C₁₂H₁₄N₄O₆Hg (P-1); GW (G0W0@HSE06); computed min. direct gap 5.280 eV
AlCaCuSe₃ (Cm); HSE06; computed min. direct gap 1.821 eV
HgCsNO₃Cl₂ (P6₃/mmc), (10-10)-plane biaxial strain: +1%; HSE06; computed min. direct gap 4.621 eV; strain energy 0.084 meV/atom; mean in-plane normal stress in the tension-positive convention 0.128 GPa; vs experiment: unstrained HgCsNO3Cl2 (P63/mmc): band gap = 3.1 eV
antimony selenide bromide (P6₃mc); QSGW; computed min. direct gap 1.909 eV